compound  symmetry  functional  volume [Å³/atom]  expt.
BiInS2  P21/m  PET-OMAD-S (machine-learned potential)  26.2  -
Ca2Cs4Cl4I3Br  Amm2  PET-OMAD-S (machine-learned potential)  38.6  -
ZrPtSi  P63mc  PET-MAD-S 1.6 (machine-learned potential)  17.1  ZrPtSi (Pnma): volume = 16.17 Å³/atom (295 K, diffraction)
PbZrO3  P21/c  MACE-MPA-0 (machine-learned potential)  15.5  PbZrO3 (Pbam): volume = 14.27 Å³/atom (100 K, diffraction)
magnesium acetylide (MgC2)  P42/mnm  HSE  12.7  -
CuTi4Si4  C2/m  r²SCAN  14.5  -
Sb2CrS6  C2/m  r2SCAN+rVV10  21.8  -
Cu4Zn2TiGeS8  Pm  HSE  19.1  -
TiCuGe  I4/mmm  r²SCAN  14.5  -
Al2Sr3As4  C2/c  r²SCAN  27.0  -
Ra2Sn  Fm-3m  HSE  54.1  -
MoWNbTa  Cmmm  GGA-PBEsol  16.4  -
Hg3BeTe4  I-42m  MACE-MPA-0 (machine-learned potential)  33.1  -
TlCuTiSe3  P21/m  GGA-PBEsol  22.0  -
Zr2Sn  Pnma  r²SCAN  22.3  -
Hf5C4N  I4/m  PET-OMat-S (machine-learned potential)  12.4  -
Cd6SSe5  Cmmm  PET-MAD-S 1.6 (machine-learned potential)  22.5  -
Ru4WTa5  P4/mmm  r²SCAN  15.9  -
LiH4AsCO3  P21/c  r2SCAN+D3(BJ)  10.3  -
Cd3MgSTe3  P3m1  r²SCAN  32.1  -
AlHgZn2Sr2  P-6m2  PET-MAD-S 1.6 (machine-learned potential)  26.4  -
IrAl3  P63/mmc  DFT-LDA  15.0  -
AlInAu3  P21/m  PET-OMAD-S (machine-learned potential)  18.7  -
ZrHf5Si3  Amm2  TM  18.7  -